Q: What does r2SCAN give for SrCa$_3$La$_2$Sb$_2$O$_{12}$ (P1, triclinic)?
A: The gap slope with pressure is 60.4 meV/GPa, the calculated gap slope with log volume is -8.05 eV, the calculated least direct gap slope with log volume is -8.13 eV and the hydrostatic bulk modulus is 133 GPa.

Q: What does r2SCAN give for the cesium magnesium tungsten oxide Cs$_2$Mg$_2$W$_3$O$_{12}$ (P2$_1$3, cubic)?
A: The gap slope with pressure is 19.9 meV/GPa, the calculated gap slope with log volume is -0.87 eV, the calculated least direct gap slope with log volume is -1.08 eV and the hydrostatic bulk modulus is 43.7 GPa.

Task: estimate the r2SCAN result for Pr3NbO4Cl6 (P63/m) (remark: 4f levels left out).
Answer: gap slope with pressure 20.9 meV/GPa, calculated gap slope with log volume -1.26 eV, calculated least direct gap slope with log volume -1.32 eV and hydrostatic bulk modulus 60.5 GPa

Task: estimate the r2SCAN+U result for epsilon-Fe$_2$O$_3$.
Answer: gap slope with pressure -5.8 meV/GPa, calculated gap slope with log volume 1.08 eV, calculated least direct gap slope with log volume 0.65 eV, log moment slope with log volume 0.12 and hydrostatic bulk modulus 185 GPa
In experiments on Fe2O3 (epsilon, orthorhombic, Pna21), the bulk modulus is 173 GPa (nanostructure, synchrotron powder XRD in diamond anvil cell).

Q: What does r2SCAN give for the sodium platinum selenide Na$_2$PtSe$_2$ (Cmc2$_1$, orthorhombic)?
A: The gap slope with pressure is 10.4 meV/GPa, the calculated gap slope with log volume is -0.36 eV, the calculated least direct gap slope with log volume is -0.52 eV and the hydrostatic bulk modulus is 34.6 GPa.

Task: estimate the r2SCAN result for Sr$_2$P$_4$O$_{12}$·6H$_2$O (P$\bar{1}$, triclinic).
Answer: gap slope with pressure 82.0 meV/GPa, calculated gap slope with log volume -3.40 eV, calculated least direct gap slope with log volume -2.44 eV and hydrostatic bulk modulus 41.4 GPa

Q: What does r2SCAN give for the strontium zirconium titanium oxide Sr$_4$ZrTi$_3$O$_{12}$ (Pmmm, orthorhombic)?
A: The gap slope with pressure is 13.3 meV/GPa, the calculated gap slope with log volume is -2.41 eV and the hydrostatic bulk modulus is 181 GPa.

Task: estimate the r2SCAN result for the copper titanium fluoride CuTiF$_6$ (P$\bar{1}$, triclinic).
Answer: gap slope with pressure -34.9 meV/GPa, calculated gap slope with log volume 0.65 eV, calculated least direct gap slope with log volume 0.67 eV, log moment slope with log volume -0.04 and hydrostatic bulk modulus 18.6 GPa

Q: What does r2SCAN give for NaTbP$_2$S$_6$ (P$\bar{1}$, triclinic) (remark: 4f levels left out)?
A: The gap slope with pressure is 3.3 meV/GPa, the calculated gap slope with log volume is -0.09 eV, the calculated least direct gap slope with log volume is -0.23 eV and the hydrostatic bulk modulus is 28.2 GPa.

Task: estimate the r2SCAN+rVV10 result for BaLaSe$_2$F (P4/nmm, tetragonal).
Answer: gap slope with pressure -59.0 meV/GPa, calculated gap slope with log volume 2.93 eV, calculated least direct gap slope with log volume 2.93 eV and hydrostatic bulk modulus 49.7 GPa

Task: estimate the r2SCAN+rVV10 result for BaAgScSe3 (P21/m).
Answer: gap slope with pressure -21.5 meV/GPa, calculated gap slope with log volume 1.03 eV, calculated least direct gap slope with log volume 0.50 eV and hydrostatic bulk modulus 48.1 GPa

Q: What does r2SCAN give for LaFeN2 (P3121)?
A: The gap slope with pressure is -14.7 meV/GPa, the calculated gap slope with log volume is 2.00 eV, the calculated least direct gap slope with log volume is 2.39 eV, the log moment slope with log volume is 0.64 and the hydrostatic bulk modulus is 136 GPa.

Q: What does r2SCAN give for K$_2$Ge$_4$O$_7$ (P$\bar{3}$m1, trigonal)?
A: The gap slope with pressure is -19.5 meV/GPa, the calculated gap slope with log volume is 0.96 eV, the calculated least direct gap slope with log volume is -3.33 eV and the hydrostatic bulk modulus is 49.4 GPa.

Task: estimate the r2SCAN+U result for K$_2$CrH$_2$F$_8$ (P2$_1$/c, monoclinic).
Answer: gap slope with pressure -5.2 meV/GPa, calculated gap slope with log volume 0.10 eV, calculated least direct gap slope with log volume 0.10 eV, log moment slope with log volume 0.02 and hydrostatic bulk modulus 18.4 GPa

Task: estimate the r2SCAN result for NaBa$_4$Ga$_2$B$_8$O$_{18}$Br$_3$ (P4$_2$nm, tetragonal).
Answer: gap slope with pressure 34.7 meV/GPa, calculated gap slope with log volume -2.17 eV, calculated least direct gap slope with log volume -2.17 eV and hydrostatic bulk modulus 62.6 GPa

Q: What does r2SCAN+U give for the calcium manganese oxide Ca$_3$Mn$_2$O$_6$ (I4/mmm, tetragonal)?
A: The gap slope with pressure is -7.3 meV/GPa, the calculated gap slope with log volume is 0.97 eV, the calculated least direct gap slope with log volume is 0.97 eV, the log moment slope with log volume is 0.27 and the hydrostatic bulk modulus is 134 GPa.

Q: What does r2SCAN+rVV10 give for the yttrium gold telluride YAuTe$_2$ (Ima2, orthorhombic)?
A: The gap slope with pressure is -102 meV/GPa, the calculated gap slope with log volume is 4.91 eV, the calculated least direct gap slope with log volume is 2.46 eV and the hydrostatic bulk modulus is 48.0 GPa.

Task: estimate the r2SCAN result for the zinc aluminum chromium selenide Zn$_2$AlCr$_3$Se$_8$ (R$\bar{3}$m, rhombohedral).
Answer: gap slope with pressure 6.2 meV/GPa, calculated gap slope with log volume -0.48 eV, log moment slope with log volume 0.45 and hydrostatic bulk modulus 77.5 GPa

Task: estimate the r2SCAN result for NiAs-type MgSe.
Answer: gap slope with pressure 18.4 meV/GPa, calculated gap slope with log volume -1.21 eV, calculated least direct gap slope with log volume -7.11 eV and hydrostatic bulk modulus 66.0 GPa
Measurements on MgSe (Fm-3m) find a bulk modulus of 62.8 GPa (powder, energy-dispersive X-ray diffraction under pressure).

Q: What does r2SCAN give for BaLaMgSbO6 (F-43m)?
A: The gap slope with pressure is 37.8 meV/GPa, the calculated gap slope with log volume is -5.66 eV, the calculated least direct gap slope with log volume is -6.49 eV and the hydrostatic bulk modulus is 150 GPa.

Q: What does r2SCAN give for KSi$_2$O$_4$(OH) (C2/m, monoclinic)?
A: The gap slope with pressure is 107 meV/GPa, the calculated gap slope with log volume is -3.56 eV and the hydrostatic bulk modulus is 33.2 GPa.

Task: estimate the r2SCAN result for SrSO$_3$ (Pnma, orthorhombic).
Answer: gap slope with pressure -2.9 meV/GPa, calculated gap slope with log volume 0.18 eV, calculated least direct gap slope with log volume -0.10 eV and hydrostatic bulk modulus 61.6 GPa

Task: estimate the r2SCAN+U result for ZnCoP$_2$O$_7$ (C2, monoclinic).
Answer: gap slope with pressure -5.4 meV/GPa, calculated gap slope with log volume 0.73 eV, calculated least direct gap slope with log volume 0.65 eV, log moment slope with log volume 0.00 and hydrostatic bulk modulus 136 GPa

Task: estimate the r2SCAN result for KBS$_4$O$_{14}$ (Cc, monoclinic).
Answer: gap slope with pressure 53.9 meV/GPa, calculated gap slope with log volume -0.66 eV, calculated least direct gap slope with log volume -0.73 eV and hydrostatic bulk modulus 12.3 GPa

Q: What does r2SCAN+rVV10 give for monoclinic C12H9EuN2O8 (Cc)?
A: The gap slope with pressure is 33.7 meV/GPa, the calculated gap slope with log volume is -0.79 eV, the calculated least direct gap slope with log volume is -0.79 eV, the log moment slope with log volume is 0.11 and the hydrostatic bulk modulus is 23.4 GPa.

Task: estimate the r2SCAN result for Na3Cd2SbO6 (C2/m).
Answer: gap slope with pressure 41.0 meV/GPa, calculated gap slope with log volume -3.69 eV, calculated least direct gap slope with log volume -4.14 eV and hydrostatic bulk modulus 90.0 GPa

Q: What does r2SCAN+rVV10 give for As$_2$S$_3$O$_{12}$ (P2$_1$/c, monoclinic)?
A: The gap slope with pressure is -55.0 meV/GPa, the calculated gap slope with log volume is 1.11 eV, the calculated least direct gap slope with log volume is 1.15 eV and the hydrostatic bulk modulus is 20.1 GPa.

Task: estimate the r2SCAN+rVV10 result for C$_7$H$_{13}$NO$_2$ (P$\bar{1}$, triclinic).
Answer: gap slope with pressure -3.8 meV/GPa, calculated gap slope with log volume 0.04 eV, calculated least direct gap slope with log volume 0.02 eV and hydrostatic bulk modulus 10.6 GPa

Q: What does r2SCAN+rVV10 give for the molybdenum selenide MoSe$_2$ (P$\bar{6}$m2, hexagonal)?
A: The gap slope with pressure is -99.2 meV/GPa, the calculated gap slope with log volume is 3.40 eV, the calculated least direct gap slope with log volume is -0.63 eV and the hydrostatic bulk modulus is 34.3 GPa.
Measurements on MoSe2 (2H, P63/mmc) find a bulk modulus of 45.7 GPa (high-pressure X-ray diffraction).

Task: estimate the r2SCAN+rVV10 result for Ca$_5$Ge$_2$Te$_2$ (Cmce, orthorhombic).
Answer: gap slope with pressure 31.8 meV/GPa, calculated gap slope with log volume -1.45 eV, calculated least direct gap slope with log volume -0.98 eV and hydrostatic bulk modulus 45.6 GPa

Task: estimate the r2SCAN result for the aluminum selenide Al$_2$Se$_3$ (Cc, monoclinic).
Answer: gap slope with pressure 76.9 meV/GPa, calculated gap slope with log volume -2.46 eV, calculated least direct gap slope with log volume -2.23 eV and hydrostatic bulk modulus 32.1 GPa

Q: What does r2SCAN+rVV10 give for C$_{12}$H$_{12}$N$_2$O$_2$S (P$\bar{1}$, triclinic)?
A: The gap slope with pressure is -34.7 meV/GPa, the calculated gap slope with log volume is 0.37 eV, the calculated least direct gap slope with log volume is 0.45 eV and the hydrostatic bulk modulus is 10.6 GPa.